compound & symmetry & case & method & remark & result & measured \\
\hline
ordered GaSb0.25As0.75 & P-43m, No. 215 & lattice parameters set to In4SbAs3 values & DFT (PBEsol) & doubtful & shear modulus (Hill average) 24.24 GPa; Young's modulus (Hill average) 51.34 GPa; elastic constant C11 46.34 GPa; elastic constant C12 5.94 GPa; elastic constant C44 27.38 GPa; Poisson's ratio (Hill average) 0.059 & - \\
TiCo & Pm-3m & - & DFT (PBEsol) & not the ground state & volume 12.7 Å³ per atom & - \\
Ge2N2O & Cmc21 & - & DFT (PBE) & - & bulk modulus 80 GPa & - \\
CsKPb2I6 & P4/mmm, No. 123 & - & MACE-MPA-0 (machine-learned potential) & - & volume 52.3 Å³ per atom & - \\
La2CrO6 & I-42m & on the lattice of La2MoO6 & DFT (PBEsol) & doubtful & theoretical band gap 2.37 eV & unstrained La2CrO6 (C2/c): band gap = 2.39 eV (powder, diffuse reflectance absorption edge) \\
TiPt2PdSi4 & Pm, No. 6 & - & PET-OMat-S (machine-learned potential) & - & formation energy -0.57 eV per atom & - \\
BaCoF4 & Cmc21, No. 36 & - & PBE+U & - & volume 15.6 Å³ per atom & volume = 15.02 Å³/atom (diffraction) \\
CdZnSeTe & P3m1, No. 156 & - & DFT (PBEsol) & - & lowest optical phonon at the zone centre (negative if imaginary) 38.33 cm⁻¹ & - \\
Ba2TaRuO6 & P4/mmm, No. 123 & -3% [100] uniaxial strain, lateral dimensions fixed & DFT (PBEsol) & - & density of states within about 0.2 eV of the Fermi level 0.378 states/eV per atom; spin polarisation near the Fermi level -5.70 %; largest spin moment on one atom 0.195 μB & - \\
Sc3Al2InN6 & P-1, No. 2 & ordering with P-1 symmetry, 43% of pairs unlike & PBE0 & doubtful: it includes the strain energy of another functional's geometry & energy relative to the Cm order -3.311 meV/atom & - \\
Ga2AlB2N5 & Imm2 & - & DFT-LDA & - & theoretical smallest direct gap 2.836 eV & - \\
As2Te2ClI & P3m1 & - & GLLB-SC & - & theoretical band gap 1.16 eV & - \\
silver indium oxide & R-3m, No. 166 & P = 20 GPa & DFT (PBE) & - & volume 12.1 Å³ per atom & - \\
InGa3B2P6 & P-4m2 & - & PET-OMAD-S (machine-learned potential) & - & bulk modulus 98 GPa & - \\
Mg2CdZnO4 & P3m1, No. 156 & ordering with P3m1 symmetry, 10% of pairs unlike & DFT (PBEsol) & doubtful: it includes the strain energy of another functional's geometry & energy relative to the P3m1 order with 20% unlike pairs 4.630 meV/atom & - \\
Zr3Si3N8 & P-6, No. 174 & - & DFT (PBEsol) & - & volume 13.5 Å³ per atom & - \\
TaNb4N5 & R-3m & - & PET-OMat-S (machine-learned potential) & - & volume 11.0 Å³ per atom & - \\
CPH6F & - & 2D form & DFT (PBEsol) & - & theoretical smallest direct gap 4.495 eV & - \\
rock-salt indium monoselenide & Fm-3m, No. 225 & - & r2SCAN+D3(BJ)-ATM & - & bulk modulus 60 GPa & bulk modulus = 51.2 GPa (rock-salt, high-pressure phase, extrapolated to zero pressure, powder XRD) \\
2H-SiC & P63mc & - & HSE06@PBE & - & theoretical band gap 3.20 eV & band gap = 3.3 eV (2H) \\
GaTaO4 & Cmc21 & - & DFT-LDA & - & theoretical band gap 2.30 eV & GaTaO4 (P2/c): band gap = 4.61 eV (powder, diffuse reflectance) \\
GaSe & - & sheet & DFT (PBEsol) & - & electron affinity 3.78 eV & - \\
PtAl & R-3m, No. 166 & - & r2SCAN meta-GGA & - & theoretical band gap 0.00 eV & PtAl (P213): band gap = 0 eV (a metal, no gap) \\
La2InGaO6 & R3, No. 146 & - & DFT (PBEsol) & - & electron effective mass 0.44 electron masses & - \\